Simulation summary

BeZn<sub>3</sub>TeS<sub>3</sub> (space group #160) by rSCAN → volume per atom 20.1 Å^3/atom
InGa<sub>6</sub>N<sub>7</sub> (space group #160) by GGA-PBEsol → volume per atom 11.9 Å^3/atom
InAl7N2P6 (space group Pmm2), +2.4% uniaxial strain along [010] by r²SCAN → volume per atom 18.2 Å^3/atom
Li<sub>2</sub>CdSiS<sub>2</sub>Se<sub>2</sub> (space group #9), (001) biaxial strain, ε = +1.5% by GGA-PBEsol → volume per atom 22.2 Å^3/atom
NbRuMo<sub>4</sub> (space group #65) by MS-B86bl → volume per atom 15.6 Å^3/atom
Co<sub>2</sub>B (space group #140), (001) biaxial strain, ε = +1.2% by r²SCAN (remark: doubtful) → volume per atom 8.7 Å^3/atom; vs observed: unstrained Co2B (I4/mcm): volume = 8.85 Å³/atom (diffraction)
C10H14MgN4O8 (space group P-1), +0.75% biaxial strain in the (001) plane by HSE06+D3 → volume per atom 9.3 Å^3/atom; vs observed: unstrained C10H14MgN4O8 (P-1): volume = 9.69 Å³/atom (293 K, diffraction)
Fe<sub>5</sub>Si (space group #164) by PET-OMat-S (machine-learned potential) → volume per atom 11.1 Å^3/atom
HfTiZr<sub>2</sub>Ta<sub>4</sub>Ge<sub>4</sub> (space group #99), -2% [100] uniaxial strain by GGA-PBEsol → volume per atom 17.8 Å^3/atom
orthorhombic ZnAu₂GeS₄ (space group Pmn2₁) by r²SCAN → volume per atom 21.8 Å^3/atom
ordered Ge<sub>0.75</sub>Si<sub>0.25</sub>C (space group #187), -2% [11-20] uniaxial strain by r2SCAN+rVV10 → volume per atom 14.9 Å^3/atom
Sn<sub>3</sub>SeTe<sub>2</sub> (space group #164), P-3m1 atomic arrangement with 17% mixed pairs by PET-OMat-S (machine-learned potential) → volume per atom 31.1 Å^3/atom
Ca<sub>3</sub>Al<sub>2</sub>O<sub>6</sub> (space group #139) by GGA-PBEsol → volume per atom 11.4 Å^3/atom; vs observed: Ca3Al2O6 (Pm-3m): volume = 13.43 Å³/atom (diffraction)
Zn<sub>4</sub>SeTe<sub>2</sub>S (space group #8), +0.8% [001] uniaxial strain by GGA-PBEsol → volume per atom 24.3 Å^3/atom
Ni<sub>3</sub>Ga (space group #139) by DFT-LDA → volume per atom 10.7 Å^3/atom
ordered Ta<sub>0.5</sub>Nb<sub>0.5</sub>S<sub>2</sub> (space group #160) by r2SCAN+D3(BJ) → volume per atom 19.2 Å^3/atom